Simulation summary

compound & space group & system & observed & functional & remark & result \\
\hline
ordered Rb₂S₀.₅Se₀.₅ & #123 & +0.5% isotropic strain within the (001) plane & - & PET-MAD-S 1.6+D3(BJ) (machine-learned potential) & - & energy relative to the unstrained cell 0.201 meV/atom; mean in-plane stress, positive in tension 0.160 GPa \\
CaRu₂GeAs & #107 & -0.5% isotropic strain within the (100) plane & - & PBEsol & - & density of states within about 0.2 eV of the Fermi level 0.542 states/eV per atom; energy relative to the unstrained cell 0.574 meV/atom; mean in-plane stress, positive in tension -1.074 GPa \\
GaBAs₂ & #160 & -0.5% isotropic strain within the (101̄0) plane & - & PBEsol & - & energy relative to the unstrained cell 0.731 meV/atom; mean in-plane stress, positive in tension -1.116 GPa \\
MoSi₂C₃ & #156 & - & - & PET-OMat-S (machine-learned potential) & - & elastic constant C44 84.35 GPa; Poisson's ratio (Hill average) 0.285; longitudinal speed of sound in a polycrystal 8.583 km/s; transverse speed of sound in a polycrystal 4.704 km/s; elastic Debye temperature 697.1 K \\
In4Sb3P & Cm & - & - & BEEF-vdW & - & volume 34.6 Å³/atom \\
Mg₂ZrIn & #123 & - & - & PBEsol & - & energy of formation -0.23 eV/atom \\
HgIn₂TeSe₃ & #8 & - & - & mBEEF & - & mean electron mass 0.12 m_e \\
RuPd2NiGe2 & P-4m2 & - & - & r²SCAN & - & lattice constant a 3.675 Å; lattice constant c 6.395 Å; density 9.954 g/cm³; mean distance to the nearest neighbour 2.427 Å; mean distance from Ni to its 8 nearest neighbours 2.509 Å \\
Mo₅Al & #65 & - & - & HSE06 & - & energy of formation 0.01 eV/atom \\
Mn₂AlGe & #107 & - & - & optPBE-vdW & - & volume 13.7 Å³/atom \\
Ti₂IrAg & #123 & - & - & r²SCAN+D3(BJ)+SOC & - & density of states within about 0.2 eV of the Fermi level 0.863 states/eV per atom; mean Fermi velocity 2.881 10⁵ m/s \\
magnesium selenide (MgSe) & #160 & +3% axial strain in the [11̄00] direction & - & PBEsol+D3(BJ) & - & volume 26.2 Å³/atom \\
ordered Mg₀.₇₅Zn₀.₂₅O & #166 & uniaxial strain ∥ [11̄00]: +1.6%, transverse dimensions constant & - & PBEsol & - & energy relative to the unstrained cell 2.179 meV/atom; uniaxial stress, positive in tension 4.976 GPa \\
Hf2Pt2ZnHg & C2/m & - & - & r²SCAN+SOC & - & energy of formation -0.82 eV/atom \\
Li4CuNBrCl & Imm2 & - & - & r²SCAN+D3(BJ) & - & volume 15.9 Å³/atom \\
ordered Si₀.₅Ge₀.₂₅Sn₀.₂₅ & #160 & +0.8% isotropic strain within the (0001) plane & - & PET-MAD-S 1.6 (machine-learned potential) & - & energy relative to the unstrained cell 1.346 meV/atom; mean in-plane stress, positive in tension 1.107 GPa \\
trigonal Se & P3121 & - & thermal conductivity = 2.04 W/(m K) (300 K), thermal conductivity = 1.37 W/(m K) (gray (trigonal), in the basal plane, 273 K), thermal conductivity = 4.52 W/(m K) (along c, 300 K, recommended value from a compilation of measurements) & PET-OMat-S+D3(BJ) (machine-learned potential) & - & mean lattice thermal conductivity at 300 K 2.831 W/(m K); lattice thermal conductivity across the c axis at 300 K 1.710 W/(m K); lattice thermal conductivity along the c axis at 300 K 5.073 W/(m K); mean lattice thermal conductivity at 300 K with a single isotope of each element 2.881 W/(m K) \\
ordered In₀.₅Al₀.₂₅Ga₀.₂₅Te & #8 & - & - & GAM & doubtful: it relaxed to a cell whose proportions differ from the given one's by over 8% & volume 39.1 Å³/atom \\
K₃AuI₂ & #139 & - & - & LDA & - & bulk modulus 16 GPa \\
Y₂Si₃ & #44 & - & - & MACE-MPA-0 (machine-learned potential) & - & lowest optical phonon at the zone centre (negative if imaginary) 92.74 cm⁻¹ \\
yttrium borate (YBO₃) & #11 & - & - & r²SCANh & - & theoretical smallest direct gap 6.309 eV \\
tungsten oxytetrafluoride (WOF₄) & #79 & - & WOF4 (C2/m): formation enthalpy = -1407 kJ/mol (298 K) & r²SCAN+rVV10 & - & energy of formation -2.81 eV/atom \\
TaPt₂ & #63 & - & - & HSE06 & - & lowest optical phonon at the zone centre (negative if imaginary) 49.58 cm⁻¹ \\
tetragonal zircon bismuth vanadate & #141 & +1.5% isotropic strain within the (001) plane & - & vdW-DF-cx & - & lowest optical phonon at the zone centre (negative if imaginary) 69.75 cm⁻¹ \\